AlGaPd₂Sr (space group I4̄m2, no. 119) by r²SCAN+rVV10 -> average DOS within approximately ±0.2 eV of the Fermi level 0.471 states/eV per atom
Sc₃PBi₂ (space group P3̄m1, no. 164) by DFT (PBEsol) -> average DOS within approximately ±0.2 eV of the Fermi level 0.318 states/eV per atom
Co₇Ru (space group P6̄m2, no. 187) by BEEF-vdW -> average DOS within approximately ±0.2 eV of the Fermi level 1.227 states/eV per atom, spin polarization P close to the Fermi level -19.86 %, maximum local spin moment 1.792 μ_B
CuAl2-type Fe₂B by DFT (PBEsol) -> average DOS within approximately ±0.2 eV of the Fermi level 0.826 states/eV per atom, spin polarization P close to the Fermi level -11.99 %, maximum local spin moment 1.751 μ_B; vs experiment: ordered moment 1.9 μB (tetragonal CuAl2-type, for Fe)
SnAu₂Ga₅Sb (space group Imm2, no. 44) by DFT (r2SCAN) -> average DOS within approximately ±0.2 eV of the Fermi level 0.401 states/eV per atom
Y₃SiN (space group Pm3̄m, no. 221), in the unit cell of Y₃GeN by DFT (r2SCAN) -> average DOS within approximately ±0.2 eV of the Fermi level 0.537 states/eV per atom
Y2AuMg (space group Fm-3m), +1% biaxial strain in the (111) plane by WC -> average DOS within approximately ±0.2 eV of the Fermi level 0.869 states/eV per atom, Fermi velocity averaged over the Fermi surface 3.301 10⁵ m/s
Zn₃Pt₄Cd (space group I4/mmm, no. 139) by DFT (r2SCAN) -> average DOS within approximately ±0.2 eV of the Fermi level 0.218 states/eV per atom
Pt5Cu (space group Amm2) by vdW-DF2 -> average DOS within approximately ±0.2 eV of the Fermi level 1.529 states/eV per atom
GaNi₃ (space group I4/mmm, no. 139), -1.5% uniaxial deformation along [110] by DFT (PBEsol) (remark: doubtful: the average over energy may be far from the value at the Fermi level itself, and can even change the other way) -> average DOS within approximately ±0.2 eV of the Fermi level 1.311 states/eV per atom
monoclinic NbTe2 (space group C2/m), +2.25% uniaxial strain along [010] by DFT (PBEsol) -> average DOS within approximately ±0.2 eV of the Fermi level 0.401 states/eV per atom, strain-induced change in total energy 3.462 meV/atom, applied uniaxial stress (σ > 0 for tension) 2.048 GPa
Ni₂MoCrTi₄ (space group P4/mmm, no. 123) by DFT-LDA -> average DOS within approximately ±0.2 eV of the Fermi level 0.905 states/eV per atom
Al₃Ta₂ (space group Cmcm, no. 63) by DFT (r2SCAN) -> average DOS within approximately ±0.2 eV of the Fermi level 0.551 states/eV per atom
B2 InRh, (001) in-plane biaxial strain of -1.5% by DFT (r2SCAN) -> average DOS within approximately ±0.2 eV of the Fermi level 0.370 states/eV per atom, Fermi velocity averaged over the Fermi surface 5.545 10⁵ m/s, ⟨σ_∥⟩ (tension positive) 0.596 GPa
Sc₆Mg₂O (space group Fm3̄m, no. 225), at p = 1.5 GPa by DFT (PBEsol) -> average DOS within approximately ±0.2 eV of the Fermi level 1.056 states/eV per atom
AlCdPd₂Sr (space group I4̄m2, no. 119), in the unit cell of SrPd₂GaAl by DFT (PBEsol) -> average DOS within approximately ±0.2 eV of the Fermi level 0.433 states/eV per atom, G_VRH 21.33 GPa, modulus of elasticity (Hill average) 59.94 GPa, C11 125.3 GPa, C12 77.86 GPa, C13 108.2 GPa